According to DFT (PBEsol), Hf$_{5}$Pt$_{3}$ (#115) (on the lattice of Ti5Pt3) (remark: doubtful) has a density of states within about 0.2 eV of the Fermi level of 0.566 states/eV per atom.
According to r2SCAN meta-GGA, ordered Sr$_{1.5}$Ca$_{0.5}$Zn (#123) has a density of states within about 0.2 eV of the Fermi level of 0.827 states/eV per atom, a Drude plasma energy (mean over directions) of 3.416 eV, a Drude plasma energy (in the basal plane) of 3.649 eV, a Drude plasma energy (along c) of 2.894 eV, a resistivity times mean free path, ρλ (mean over directions) of 19.67 10⁻¹⁶ Ω m² and a resistivity times mean free path, ρλ (in the basal plane) of 17.33 10⁻¹⁶ Ω m².
According to DFT (PBEsol), Al$_{2}$EuGaSi (#107) has a density of states within about 0.2 eV of the Fermi level of 0.549 states/eV per atom, a spin polarisation near the Fermi level of 32.10 %, a shear modulus (Hill average) of 28.87 GPa, a Young's modulus (Hill average) of 76.50 GPa, an elastic constant C11 of 98.42 GPa and an elastic constant C12 of 59.12 GPa.
According to DFT-LDA, AuCd$_{4}$Zr (#191) (on the lattice of ZrAuZn4) has a density of states within about 0.2 eV of the Fermi level of 0.394 states/eV per atom.
According to optB88-vdW, CrIr3 (Pm-3m) has a density of states within about 0.2 eV of the Fermi level of 0.745 states/eV per atom, a mean Fermi velocity of 5.714 10⁵ m/s, a spin polarisation near the Fermi level of 40.80 % and a largest spin moment on one atom of 1.839 μB.
According to optB86b-vdW, MoPt$_{3}$ (#139) has a density of states within about 0.2 eV of the Fermi level of 0.792 states/eV per atom and a mean Fermi velocity of 4.187 10⁵ m/s.
According to HSE06 hybrid DFT, Al$_{4}$Ga$_{3}$La (#123) has a density of states within about 0.2 eV of the Fermi level of 0.341 states/eV per atom.
According to r2SCAN meta-GGA, Pd$_{3}$Sn (#139) has a density of states within about 0.2 eV of the Fermi level of 0.326 states/eV per atom, a mean Fermi velocity of 8.501 10⁵ m/s, a Drude plasma energy (mean over directions) of 6.405 eV, a Drude plasma energy (in the basal plane) of 5.702 eV, a Drude plasma energy (along c) of 7.619 eV and a resistivity times mean free path, ρλ (mean over directions) of 11.00 10⁻¹⁶ Ω m².
According to MS1, NbTiN2 (Pmc21) (on the lattice of NbMoN2) has a density of states within about 0.2 eV of the Fermi level of 0.610 states/eV per atom.
At the PBEsol+SOC level, CoCu$_{2}$In (#123) (on the lattice of PdCu2In) shows a density of states within about 0.2 eV of the Fermi level of 0.800 states/eV per atom, a largest spin moment on one atom of 0.726 μB and a largest orbital moment on one atom, in size of 0.068 μB.
According to r2SCAN meta-GGA, ScTe (P-6m2) has a density of states within about 0.2 eV of the Fermi level of 1.337 states/eV per atom, a mean Fermi velocity of 2.584 10⁵ m/s, a shear modulus (Hill average) of 44.92 GPa, a Young's modulus (Hill average) of 110.3 GPa, an elastic constant C11 of 106.1 GPa and an elastic constant C12 of 37.27 GPa.
At the r2SCAN meta-GGA level, Al$_{3}$BSb$_{4}$ (#160) (at 1 GPa) shows a density of states within about 0.2 eV of the Fermi level of 0.028 states/eV per atom.
At the DFT-LDA level, CLaNi$_{2}$P (#63) shows a density of states within about 0.2 eV of the Fermi level of 0.806 states/eV per atom.
At the MS-PBEl level, Y2Ga3Al3 (Pmmm) shows a density of states within about 0.2 eV of the Fermi level of 0.390 states/eV per atom.
According to HISS, AuIn$_{2}$ (#225) has a density of states within about 0.2 eV of the Fermi level of 0.287 states/eV per atom and a mean Fermi velocity of 14.21 10⁵ m/s.
At the r2SCAN meta-GGA level, CoHfZn (#63) (-0.75% uniaxial strain along [100]) shows a density of states within about 0.2 eV of the Fermi level of 0.486 states/eV per atom, an energy relative to the unstrained cell of 0.393 meV/atom and a uniaxial stress, positive in tension of -1.145 GPa.
According to HSE06 hybrid DFT, MgSc3O (Pm-3m) has a density of states within about 0.2 eV of the Fermi level of 0.426 states/eV per atom, a shear modulus (Hill average) of 70.33 GPa, a Young's modulus (Hill average) of 167.7 GPa, an elastic constant C11 of 162.6 GPa, an elastic constant C12 of 55.05 GPa and an elastic constant C44 of 84.17 GPa.
At the HSE06 hybrid DFT level, Ti4N3 (Cmmm) (-2.25% uniaxial strain along [010]) shows a density of states within about 0.2 eV of the Fermi level of 0.369 states/eV per atom, an energy relative to the unstrained cell of 5.273 meV/atom and a uniaxial stress, positive in tension of -7.353 GPa.
At the DFT (PBEsol) level, L12 MnNi3 (Pm-3m) (+2% uniaxial strain along [110]) shows a density of states within about 0.2 eV of the Fermi level of 1.131 states/eV per atom, a mean Fermi velocity of 2.379 10⁵ m/s, a spin polarisation near the Fermi level of 13.07 %, a largest spin moment on one atom of 3.076 μB, an energy relative to the unstrained cell of 3.446 meV/atom and a uniaxial stress, positive in tension of 5.016 GPa. As measured, unstrained MnNi3 (Pm-3m) has an ordered moment of 3.5 μB (for Mn, neutron diffraction).
At the DFT (PBEsol) level, Ge$_{3}$NbPt$_{2}$ (#6) shows a density of states within about 0.2 eV of the Fermi level of 0.408 states/eV per atom, a shear modulus (Hill average) of 56.91 GPa, a Young's modulus (Hill average) of 151.6 GPa, a Drude plasma energy (mean over directions) of 3.327 eV, a resistivity times mean free path, ρλ (mean over directions) of 20.35 10⁻¹⁶ Ω m² and a Poisson's ratio (Hill average) of 0.332.
At the DFT-LDA level, Ag2CdPbS2Se2 (Fmm2) shows a density of states within about 0.2 eV of the Fermi level of 0.284 states/eV per atom.
According to HSE06 hybrid DFT, Ni$_{6}$SnV (#123) has a density of states within about 0.2 eV of the Fermi level of 0.420 states/eV per atom, a shear modulus (Hill average) of 92.55 GPa, a Young's modulus (Hill average) of 241.1 GPa, an elastic constant C11 of 301.0 GPa, an elastic constant C12 of 152.5 GPa and an elastic constant C13 of 160.8 GPa.
At the HSE06 hybrid DFT level, CdSeSn$_{4}$Te$_{4}$ (#107) shows a density of states within about 0.2 eV of the Fermi level of 0.050 states/eV per atom.
According to DFT (PBEsol), SrAu4P2 (R-3m) has a density of states within about 0.2 eV of the Fermi level of 0.229 states/eV per atom, a shear modulus (Hill average) of 16.52 GPa, a Young's modulus (Hill average) of 46.68 GPa, an elastic constant C11 of 139.9 GPa, an elastic constant C12 of 109.3 GPa and an elastic constant C13 of 57.20 GPa.
According to DFT-LDA, Ba$_{2}$O$_{6}$TaTi (#225) has a density of states within about 0.2 eV of the Fermi level of 0.205 states/eV per atom.
According to r2SCAN meta-GGA, CHf$_{2}$N$_{2}$Nb (#139) has a density of states within about 0.2 eV of the Fermi level of 0.273 states/eV per atom, a Drude plasma energy (mean over directions) of 6.869 eV, a Drude plasma energy (in the basal plane) of 8.125 eV, a Drude plasma energy (along c) of 3.084 eV, a resistivity times mean free path, ρλ (mean over directions) of 9.247 10⁻¹⁶ Ω m² and a resistivity times mean free path, ρλ (in the basal plane) of 6.835 10⁻¹⁶ Ω m².
According to OFR2, WZr$_{5}$ (#12) has a density of states within about 0.2 eV of the Fermi level of 1.315 states/eV per atom.
According to HSE06 hybrid DFT, B2 MnRh has a density of states within about 0.2 eV of the Fermi level of 0.467 states/eV per atom, a spin polarisation near the Fermi level of 6.67 % and a largest spin moment on one atom of 4.309 μB. When MnRh (tetragonal CuAu (L1_0) type, P4/mmm) is measured, the ordered moment is 2.3 μB (for Mn, 77 K, neutron diffraction).
According to PBEsol+SOC, FePt (P4/mmm) (on the lattice of TaPt) has a density of states within about 0.2 eV of the Fermi level of 0.811 states/eV per atom, a largest spin moment on one atom of 3.083 μB and a largest orbital moment on one atom, in size of 0.086 μB. Experiment gives FePt (P4/mmm) an ordered moment of 2.8 μB (for Fe, by neutron diffraction, on a bulk sample).
According to HSEsol, base-centered orthorhombic (BCO) NiTi has a density of states within about 0.2 eV of the Fermi level of 0.257 states/eV per atom and a mean Fermi velocity of 4.165 10⁵ m/s.
At the M06-SX level, In$_{2}$Rh (#225) (remark: doubtful) shows a density of states within about 0.2 eV of the Fermi level of 0.369 states/eV per atom.
At the N12 level, HfPb (Cmcm) shows a density of states within about 0.2 eV of the Fermi level of 0.607 states/eV per atom and a mean Fermi velocity of 3.621 10⁵ m/s.